DFT results

Crystal, Space group, System, Method, Remark, Result, measured
ZnNiN, No. 123, -, LDA, -, average electron speed at the Fermi level 2.925 10⁵ m/s, -
L12 Ni3Sn, Pm-3m, +0.5% biaxial strain in the (001) plane, PBEsol, -, average electron speed at the Fermi level 1.497 10⁵ m/s; E(ε) − E(0) 0.461 meV per atom; average in-plane stress (tensile positive) 1.287 GPa, -
WPt3, No. 166, -, r2SCAN, doubtful, average electron speed at the Fermi level 5.549 10⁵ m/s, -
P, I4/mmm, -, GW (G0W0@PBE), doubtful, average electron speed at the Fermi level 12.39 10⁵ m/s, -
SiGa, No. 119, -, WC, doubtful, average electron speed at the Fermi level 11.69 10⁵ m/s, -
SnGe, C2/m, -3.6% biaxial strain in the (010) plane, revTPSS, doubtful, average electron speed at the Fermi level 9.596 10⁵ m/s, -
L12-ordered Cu3Ag, -, -, HSE03, doubtful, average electron speed at the Fermi level 11.07 10⁵ m/s, -
LiBi, P63/mmc, -, PBEsol, -, average electron speed at the Fermi level 6.396 10⁵ m/s; E − E(P4/mmm) 195.2 meV per atom, -
CV2, P-3m1, "+2% biaxial strain in the (11-20) plane, other dimensions held", r2SCAN, -, average electron speed at the Fermi level 2.279 10⁵ m/s; E(ε) − E(0) 14.74 meV per atom; average in-plane stress (tensile positive) 10.43 GPa, -
NbAu2, No. 191, under biaxial strain of -1.5% in the (11-20) plane, PBEsol, doubtful, average electron speed at the Fermi level 5.920 10⁵ m/s, -
NbN, No. 225, at the lattice parameters of HfN, HSE06, -, average electron speed at the Fermi level 9.287 10⁵ m/s; Voigt–Reuss–Hill shear modulus 106.6 GPa; E_Hill 275.7 GPa; C11 446.3 GPa; C12 110.6 GPa; C44 77.97 GPa, "unstrained NbN (Fm-3m): shear modulus = 165 GPa (Voigt average of elastic constants measured by neutron scattering), C11 = 608 GPa (295 K, neutron scattering), C12 = 134 GPa (295 K, neutron scattering), C44 = 117 GPa (295 K, neutron scattering); unstrained NbN (cubic, Fm-3m): Young's modulus = 360 GPa (298 K)"
BaPdAs, No. 187, -, sX-LDA, -, average electron speed at the Fermi level 5.903 10⁵ m/s, -
L12 PtCu3, -, under biaxial strain of -1% in the (110) plane, PBEsol, doubtful, average electron speed at the Fermi level 5.046 10⁵ m/s, -
SrAgSn, P-6m2, -, rMS-RPBEl, doubtful, average electron speed at the Fermi level 8.032 10⁵ m/s, -
InBi2, No. 191, -, r2SCAN, doubtful, average electron speed at the Fermi level 10.75 10⁵ m/s, -
PdTe, No. 216, -, PBEsol, doubtful, average electron speed at the Fermi level 7.528 10⁵ m/s, -
AuGa, No. 11, -, PBEsol, doubtful, average electron speed at the Fermi level 9.125 10⁵ m/s, -
CoNi3, No. 187, under biaxial strain of +1.5% in the (0001) plane, N12, -, average electron speed at the Fermi level 2.179 10⁵ m/s; spin polarization P close to the Fermi level -79.50 %; largest local spin magnetic moment μ_spin 1.634 Bohr magnetons; E(ε) − E(0) 5.190 meV per atom; average in-plane stress (tensile positive) 5.642 GPa, "unstrained CoNi3 (alloy, Fm-3m): ordered moment = 1.9 μB (for Co, neutron diffuse scattering)"
Ni3Ga, No. 139, -, PBEsol, -, average electron speed at the Fermi level 1.831 10⁵ m/s, -
InSnSb, No. 107, at the lattice parameters of InSnBi, LDA, doubtful, average electron speed at the Fermi level 9.673 10⁵ m/s, -
IrSe2, No. 166, -, r2SCAN+rVV10, -, average electron speed at the Fermi level 3.113 10⁵ m/s, -
WCu3, No. 225, under biaxial strain of -3.6% in the (001) plane, r2SCAN, -, average electron speed at the Fermi level 3.615 10⁵ m/s; E(ε) − E(0) 0.533 meV per atom; average in-plane stress (tensile positive) -0.081 GPa, -
WC, P63/mmc, -, LDA, doubtful, average electron speed at the Fermi level 3.660 10⁵ m/s, -
L12 VPt3, -, -, PBEsol, doubtful, average electron speed at the Fermi level 2.498 10⁵ m/s, -
CuSi, No. 194, -, PBEsol+D3(BJ), -, average electron speed at the Fermi level 8.071 10⁵ m/s; E − E(Immm) 451.3 meV per atom, -
L12 TiPt3, -, -, PBEsol, -, average electron speed at the Fermi level 2.447 10⁵ m/s, -
RuPtRhAl, No. 216, at the lattice parameters of RuPtNiAl, MVS, -, average electron speed at the Fermi level 2.272 10⁵ m/s, -
WIrCoCu, F-43m, -, MGGAC, -, average electron speed at the Fermi level 3.150 10⁵ m/s; spin polarization P close to the Fermi level 67.32 %, -
PtGe, No. 194, -, r2SCAN, doubtful, average electron speed at the Fermi level 8.309 10⁵ m/s, -
HfPo, Fm-3m, -, PBEsol+SOC, doubtful, average electron speed at the Fermi level 4.692 10⁵ m/s, -
Si2CGe, No. 12, -, LDA (VWN), -, average electron speed at the Fermi level 7.176 10⁵ m/s, -
CuCo3, No. 187, -, PBEsol, -, average electron speed at the Fermi level 2.760 10⁵ m/s; spin polarization P close to the Fermi level -65.36 %; largest local spin magnetic moment μ_spin 1.564 Bohr magnetons, -